First-principles data

MACE-MPA-0 (machine-learned potential) gives Rb2KAg3Bi2 (R-3m) a B_0 of 19 GPa.
TM predicts that TiPt2Al4 (R-3m) has a total magnetic moment per atom of 0.11 Bohr magnetons per atom.
PET-OMat-S (machine-learned potential) predicts that InGa3AsSb3 (Amm2) has a B_0 of 45 GPa.
HSE06 gives V4Cu5O12 (C2/c) (remark: doubtful) a total magnetic moment per atom of 0.05 Bohr magnetons per atom.
vdW-DF-C09 predicts that Ba3IrO6 (Fm-3m) has a DOS within ~0.2 eV of E_F of 0.423 states/eV per atom, a spin polarisation of the electronic states near the Fermi level of 48.88 % and a maximum local spin moment of 1.294 μB.
SCAN0 predicts that C6H2B2F2Se4 (P-1) has a theoretical energy gap of 4.77 eV.
TASK predicts that Cd8S6TeSe (Pm) has a photon energy at which the absorption coefficient reaches 10 μm⁻¹ of 3.841 eV, a R(589 nm) of 15.41 %, a refractive index at a wavelength of 589 nm of 2.293, an imaginary part of the refractive index at 589 nm of 0.000, a refractive index at a wavelength of 193 nm of 2.207 and an imaginary part of the refractive index at 193 nm of 1.168.
PET-MAD-S 1.6+D3(BJ) (machine-learned potential) predicts that GaTaO4 (P1) has a lowest q = 0 optical phonon frequency ν_opt (minus sign if imaginary) of 73.98 cm⁻¹.
r²SCAN predicts that VNb2MoSi4 (Pmmm) (at p = 12 GPa) has a cell volume per atom of 13.8 Å3/atom.
PET-OMat-S (machine-learned potential) gives Zr4NiPd3Sb4 (Fmm2) (remark: doubtful: it includes the strain energy of another functional's geometry) a ΔE_f of -0.49 eV atom⁻¹.
PBEsol gives Sr3Sc3Ge2NbO14 (P321) (remark: doubtful) an average electron effective mass of 4.70 m_e.
PBEsol gives Ta3Pd2 (I4/mmm) ((100) plane strained biaxially by +1.5%) a DOS within ~0.2 eV of E_F of 0.685 states/eV per atom and a mean in-plane stress (negative in compression) of 2.223 GPa.
OFR2 gives FeI4 (I-42m) a total magnetic moment per atom of 0.80 Bohr magnetons per atom.
r²SCAN predicts that Cs2LuScS4 (R-3m) has a B_0 of 49 GPa.
MACE-MPA-0+D3(BJ) (machine-learned potential) predicts that C6H3F5O3Se (P-1) (at 0.5 GPa) has a lowest q = 0 optical phonon frequency ν_opt (minus sign if imaginary) of 17.18 cm⁻¹.
HSE06 predicts that Sr2Pb2Mg2P2BiSb (Cm) has an average electron effective mass of 0.39 m_e.
PBEsol predicts that LaLuCu2O5 (Cm) (uniaxial [010] strain of +2.4%) has a DOS within ~0.2 eV of E_F of 0.289 states/eV per atom, an energy relative to the unstrained structure of 3.561 meV/atom and a uniaxial tensile stress (negative in compression) of 3.773 GPa.
PBEsol gives MnAu9Cu2 (P4/mmm) (at p = 5 GPa) a cell volume per atom of 15.7 Å3/atom.
HSE06 predicts that magnesium aluminate spinel (Fd-3m) has a R(589 nm) of 5.808 %, a refractive index at a wavelength of 589 nm of 1.635, an imaginary part of the refractive index at 589 nm of 0.000, a refractive index at a wavelength of 193 nm of 1.788 and an imaginary part of the refractive index at 193 nm of 0.000. Measurements on it find a refractive index of 1.718 (powder, at 589 nm, grain immersion).
r2SCAN+D3(BJ)-ATM gives Mg4La4BiSb3O2 (Amm2) a DOS within ~0.4 eV of E_F of 0.434 states/eV per atom.
r2SCAN+D3(BJ) predicts that C8H12S4 (P-1) (at p = 1.5 GPa) has a theoretical direct gap E_g,dir of 1.583 eV.
LDA predicts that C14H4S12 (P-1) has an average electron effective mass of 2.54 m_e.
r²SCAN predicts that Zr8Cu2AsP (P4/m) (at p = 20 GPa) has a volume change of -11.90 %.
r²SCAN gives Cr4GeC2As (P-6m2) a total magnetic moment per atom of 1.09 Bohr magnetons per atom.
LDA predicts that gray arsenic (R-3m) (uniaxial [11-20] strain of +4.5%) (remark: doubtful: the k-mesh, or the interpolation on it, may be too coarse) has a DOS within ~0.2 eV of E_F of 0.106 states/eV per atom.
r2SCAN+rVV10 predicts that NbFe2 (Fd-3m) has a DOS within ~0.2 eV of E_F of 1.146 states/eV per atom, a spin polarisation of the electronic states near the Fermi level of 31.75 % and a maximum local spin moment of 2.166 μB.
mTASK gives rock-salt aluminum phosphide (Fm-3m) a DOS within ~0.2 eV of E_F of 0.165 states/eV per atom and a ⟨v_F⟩ of 5.769 10⁵ m/s.
MS1 predicts that LaO2 (I41/amd) (remark: doubtful: a missing or small moment may come from starting with too little spin, or none) has a ΔE_f of -2.58 eV atom⁻¹.
optB88-vdW gives RhMn3Ag2 (Pm) a theoretical energy gap of 0.00 eV.
MACE-MPA-0 (machine-learned potential) predicts that Hf2FeNi9 (P4/mmm) (remark: without LO-TO splitting) has a highest optical phonon frequency at Γ of 254 cm⁻¹.
r²SCAN gives Ag8In2Sb (C2/m) a cell volume per atom of 19.9 Å3/atom.
HSE06+D3(BJ) gives TiMoS2Se2 (P3m1) (uniaxial [11-20] strain of +3%) a theoretical energy gap of 0.00 eV.